First-principles data

Pb2C (Imm2, no. 44), under 4 GPa pressure / LDA / calculated energy gap: 0.00 eV
La4Mn3O12 (R-3, no. 148) / PBE+U / mean atomic volume: 12.0 Å³/atom
Y2ScInN4 (P2/m), -0.8% biaxial strain in the (001) plane / LDA / calculated energy gap: 0.61 eV
rutile SnO2 (P42/mnm, no. 136) / PBEsol / calculated energy gap: 0.91 eV; vs experiment: band gap = 3.6 eV (rutile, single crystal)
InGaSeS (P3m1, no. 156) / PBE+D3(BJ) / effective mass of electrons: 0.12 mₑ
zinc-blende GaAs (F-43m, no. 216), under 3 GPa pressure / PBEsol / harmonic mean of the directional hole effective masses: 0.097 mₑ; vs experiment: GaAs (zincblende, F-43m) at ambient pressure: hole mass = 0.47 m_e (300 K)
LiNbO3-type NiTiO3, biaxially strained by +2% in the (0001) plane / PET-OMat-S (machine-learned potential) / mean atomic volume: 10.6 Å³/atom; vs experiment: unstrained NiTiO3 (R-3): volume = 10.11 Å³/atom (diffraction)
CaPdCl6 (R-3) / PBE / theoretical density: 2.937 g cm⁻³ / mean nearest-neighbor separation: 2.412 angstrom / cell parameter a: 6.348 angstrom / unit-cell edge length c: 17.45 angstrom / d_avg (Cl site to first-shell neighbours): 2.356 angstrom
GeZn6O7 (C2/m, no. 12) / PBE / effective mass of electrons: 0.33 mₑ
ZrS2, two-dimensional crystal, uniaxially strained in-plane by +4.8%, normal to a shortest lattice vector / revPBE / ionization potential (IP): 6.40 eV
rock-salt CaS (Fm-3m), at 3 GPa / r2SCAN / cell parameter a: 5.620 angstrom / theoretical density: 2.699 g cm⁻³ / mean nearest-neighbor separation: 2.810 angstrom / d_min(Ca–first shell): 2.810 angstrom / longest Ca–neighbour distance in the first coordination sphere: 2.810 angstrom / ΔV/V0: -4.358 %; vs experiment: CaS (cubic, Fm-3m) at ambient pressure: a = 5.69 Å; CaS (oldhamite, Fm-3m) at ambient pressure: density = 2.59 g/cm³ (calculated from X-ray cell)
A15 Ti3Ir (Pm-3n, no. 223) / PET-MAD-S 1.6 (machine-learned potential) (remark: without LO-TO splitting) / highest phonon wavenumber at q = 0 (without LO–TO splitting): 314 cm-1
Ba2VNbO6 (P4/mmm, no. 123) / LDA / electronic DOS in a window of about ±0.2 eV centered on the Fermi energy: 0.339 states/eV per atom
Rb3NiF6 (P-1, no. 2) / PBE+U / cell parameter a: 6.306 angstrom / lattice parameter b: 6.325 angstrom / unit-cell edge length c: 6.459 angstrom
MgCdSe2 (P3m1, no. 156), same cell size and shape as MgCdS2 / PBEsol / average high-frequency dielectric constant: 5.871 / polarization-averaged long-wavelength refractive index: 2.423
SnMoCl4 (P2/m) / WC / electronic DOS in a window of about ±0.2 eV centered on the Fermi energy: 0.275 states/eV per atom / spin polarization near EF: -28.20 % / largest on-site spin moment: 1.514 μ_B
Au2BrI (Amm2, no. 38), (010)-plane biaxial strain: +2%, cell clamped out of plane / PBE+D3(BJ) / calculated energy gap: 0.00 eV
Fe2Si5 (P4/mmm, no. 123), (001)-plane biaxial strain: +3%, cell clamped out of plane / PBE (remark: doubtful: the differences between the cells may be largely numerical noise or rounding) / electronic DOS in a window of about ±0.4 eV centered on the Fermi energy: 0.463 states/eV per atom
TaMnGa2 (Cmmm) / PET-OMat-S (machine-learned potential) / formation energy per atom: -0.10 eV per atom
LaNbO4 (Cmmm, no. 65) / HSEsol / calculated minimum direct band gap: 3.912 eV; vs experiment: LaNbO4 (C2/c): optical gap = 4.35 eV (from a fit that allows for excitons, at an unstated temperature, by diffuse reflectance, on a powder)
SiO2 (C2, no. 5) / PET-OMat-S (machine-learned potential) / mean atomic volume: 17.5 Å³/atom; vs experiment: SiO2 (P3221): volume = 13.03 Å³/atom (diffraction)
ilmenite TiFeO3 (R-3) / MACE-MPA-0 (machine-learned potential) / mean atomic volume: 11.1 Å³/atom; vs experiment: volume = 10.53 Å³/atom (diffraction)
PdCo2Pt3Ni2 (P4mm, no. 99) / PBE / magnetization M: 0.82 Bohr magnetons per atom
SnGe (C2/m, no. 12) / PET-OMAD-S (machine-learned potential) / lowest zone-centre optic mode frequency (negative when imaginary): 48.34 cm-1
ScLuO3 (P3m1) / PBEsol / polycrystalline shear modulus in the Voigt-Reuss-Hill approximation: 39.21 GPa / Hill Young's modulus EH: 109.3 GPa / elastic stiffness constant C11: 288.1 GPa / elastic stiffness constant C12: 171.1 GPa / elastic stiffness constant C13: 117.4 GPa / elastic stiffness constant C33: 202.6 GPa
ScLuBiAlO6 (R3) / r2SCAN / lowest zone-centre optic mode frequency (negative when imaginary): 110.3 cm-1
HgZn2Sn3P6 (P-4m2, no. 115) / HSE06 / calculated minimum direct band gap: 0.755 eV
CdZnTe2 (R3m), -1% biaxial strain in the (0001) plane / bond-order (force field) (remark: without LO-TO splitting) / highest phonon wavenumber at q = 0 (without LO–TO splitting): 228 cm-1
V3GeN (Cmcm, no. 63), under 10 GPa pressure / r2SCAN / electronic DOS in a window of about ±0.2 eV centered on the Fermi energy: 0.651 states/eV per atom
TiNbMo2 (Imm2, no. 44), uniaxial strain ∥ [100]: -1.6% / r2SCAN / electronic DOS in a window of about ±0.2 eV centered on the Fermi energy: 0.801 states/eV per atom / average band velocity magnitude at EF: 4.472 10⁵ m/s / strain energy per atom: 3.276 meV atom⁻¹ / stress along the uniaxial loading direction (positive for tension): -3.962 GPa
m-HfO2, uniaxial strain ∥ [010]: +0.8% / PET-MAD-S 1.6 (machine-learned potential) / mean atomic volume: 11.6 Å³/atom; vs experiment: unstrained HfO2 (P21/c): volume = 11.53 Å³/atom (diffraction)
Zr2MoN3 (P-3m1, no. 164), biaxially strained by +1% in the (0001) plane / PBEsol / lattice strain Δd/d0 of the (0001) planes: -1.200 %